{"formula": "InS", "sg": "Cm", "measured": "InS (β, orthorhombic): smallest direct gap 2.58 eV", "xc": "PBEsol", "calculated minimum direct energy gap [eV]": 0.33}
{"formula": "orthorhombic Ca3Al2As4", "sg": "Pnnm, no. 58", "xc": "HSE06", "calculated minimum direct energy gap [eV]": 1.41, "calculated E_gap with SO coupling [eV]": 1.33}
{"formula": "tetragonal LiTl4F5", "sg": "I4/m, no. 87", "xc": "HSE06", "calculated minimum direct energy gap [eV]": 3.26}
{"formula": "orthorhombic Zn2TiSnN4", "sg": "Pmn21, no. 31", "xc": "HSE06", "calculated minimum direct energy gap [eV]": 3.19, "calculated E_gap with SO coupling [eV]": 3.10}
{"formula": "Bi2MgO4", "sg": "R-3m", "xc": "HSE06", "calculated minimum direct energy gap [eV]": 2.50, "calculated E_gap with SO coupling [eV]": 1.75}
{"formula": "orthorhombic Sr3Lu(BO3)3", "sg": "Cmc21, no. 36", "xc": "HSE06", "calculated minimum direct energy gap [eV]": 5.44, "mass density [g/cm^3]": 5.01, "decomposition energy (negative if stable) [meV per atom]": 26}
{"formula": "InIrTeS3", "sg": "P3m1", "xc": "r²SCAN+rVV10", "calculated minimum direct energy gap [eV]": 1.43}
{"formula": "orthorhombic SiO2", "sg": "Cmc21, no. 36", "measured": "SiO2 (P42/mnm): optical gap 8.75 eV (single crystal, 290 K, optical absorption threshold)", "xc": "HSE06", "calculated minimum direct energy gap [eV]": 7.72}
{"formula": "triclinic TlTmHfSe4", "sg": "P-1, no. 2", "xc": "HSE06", "remark": "4f levels left out", "calculated minimum direct energy gap [eV]": 1.61}
{"formula": "cubic Rb2PtI6", "measured": "optical gap 1.33 eV (powder)", "xc": "HSE06", "calculated minimum direct energy gap [eV]": 1.21}
{"formula": "orthorhombic LiAl2AsS2", "sg": "Cmc21, no. 36", "xc": "HSE06", "calculated minimum direct energy gap [eV]": 2.78}
{"formula": "cubic Y3Ga3V2O12", "sg": "Ia-3d, no. 230", "xc": "HSE06", "calculated minimum direct energy gap [eV]": 3.15, "calculated E_gap with SO coupling [eV]": 3.15}
{"formula": "monoclinic ZnGaAl2SiN5", "sg": "P21, no. 4", "xc": "HSE06", "calculated minimum direct energy gap [eV]": 4.86, "calculated E_gap with SO coupling [eV]": 4.85, "decomposition energy (negative if stable) [meV per atom]": 7}
{"formula": "orthorhombic Zn(NH2)F", "sg": "P212121, no. 19", "xc": "HSE06", "calculated minimum direct energy gap [eV]": 4.98, "mass density [g/cm^3]": 2.86, "decomposition energy (negative if stable) [meV per atom]": -45}
{"formula": "PbGeS4", "sg": "P21/c", "xc": "r2SCAN", "calculated minimum direct energy gap [eV]": 2.43}
{"formula": "monoclinic Ga5TiO9F", "sg": "C2/m, no. 12", "xc": "rev-vdW-DF2", "calculated minimum direct energy gap [eV]": 2.67}
{"formula": "lead-zinc melilite (Pb2ZnSi2O7)", "xc": "HSE06", "calculated minimum direct energy gap [eV]": 4.17}
{"formula": "cubic perovskite KTaO3", "measured": "smallest direct gap 4.15 eV (295 K, spectroscopic ellipsometry)", "xc": "r²SCAN+rVV10", "calculated minimum direct energy gap [eV]": 3.27}
{"formula": "monoclinic Lu2Mg3O6", "sg": "C2/m, no. 12", "xc": "PBE0", "calculated minimum direct energy gap [eV]": 6.50, "mass density [g/cm^3]": 6.60, "decomposition energy (negative if stable) [meV per atom]": 144}
{"formula": "monoclinic Zn7Ge(SH)16", "sg": "C2, no. 5", "xc": "HSE06", "calculated minimum direct energy gap [eV]": 3.61, "calculated E_gap with SO coupling [eV]": 3.57}
{"formula": "monoclinic Al26O38(O2)", "sg": "C2/m, no. 12", "xc": "HSE06", "calculated minimum direct energy gap [eV]": 4.87}
{"formula": "orthorhombic BaSr3HfTiO8", "sg": "Amm2, no. 38", "xc": "HSE06", "calculated minimum direct energy gap [eV]": 4.13, "calculated E_gap with SO coupling [eV]": 4.11}
{"formula": "tetragonal MnGeO4", "sg": "P4/m, no. 83", "xc": "HSE06", "calculated minimum direct energy gap [eV]": 3.40}
{"formula": "YSe2", "sg": "Immm", "xc": "HSE06", "calculated minimum direct energy gap [eV]": 1.59, "calculated E_gap with SO coupling [eV]": 1.04}